* KTaMoO6 (P4bm): r²SCAN+rVV10 volume 13.4 Å³ per atom
* Cs4Au3Sn (I-43m): r2SCAN volume 48.0 Å³ per atom
* YRuVO6 (P21/c): r2SCAN volume 11.2 Å³ per atom
* CaLa2IrO6 (P21/c): r²SCAN+rVV10 volume 13.6 Å³ per atom
* Y3B (Cmcm): r2SCAN volume 25.8 Å³ per atom
* Zn2O(CN2) (P3m1): r²SCAN+rVV10 volume 11.8 Å³ per atom
* Nd3Lu3CrSbTe (P-6): PBEsol volume 26.8 Å³ per atom
* BiCo2GaO5 (P1): r²SCAN+U+rVV10 volume 12.0 Å³ per atom
* LiAgAl2Te4 (Pc): r²SCAN+rVV10 volume 29.9 Å³ per atom
* ScMnC2 (P63/mmc): r2SCAN volume 10.6 Å³ per atom
* CaMnFeNbN4 (P-421m): r2SCAN volume 11.9 Å³ per atom
* Mg4TaN4 (P-1): r2SCAN volume 11.8 Å³ per atom
* Nb4Tc2O15 (C2/c), spin-unpolarized: r2SCAN volume 11.7 Å³ per atom
* Ga2CrO5 (C2/m): r²SCAN+U volume 11.6 Å³ per atom
* AgNiPS4 (P42/mbc): r²SCAN+rVV10 volume 20.9 Å³ per atom
* Co4CuC4 (P-3m1): r2SCAN volume 10.0 Å³ per atom
* ZrF4 (P-1), no spin: r²SCAN+rVV10 volume 13.8 Å³ per atom; vs experiment: ZrF4 (P42/m): volume 12.04 Å³/atom (293 K, diffraction)
* InTa3N6 (C2/m): r2SCAN volume 13.6 Å³ per atom
* SiP2O7 (P21), spin-unpolarized: r2SCAN volume 9.8 Å³ per atom; vs experiment: SiP2O7 (P21/c): volume 10.88 Å³/atom (diffraction)
* MnTi2GeO6 (P1): r²SCAN+U volume 10.6 Å³ per atom
* CuCrTiO4 (P31m): r²SCAN+U volume 10.7 Å³ per atom
* Ga4O3 (P1): r2SCAN volume 14.9 Å³ per atom
* SrScO (P2/m): r2SCAN volume 26.6 Å³ per atom
* PtIn2Te5 (P-3m1): r²SCAN+rVV10 volume 28.4 Å³ per atom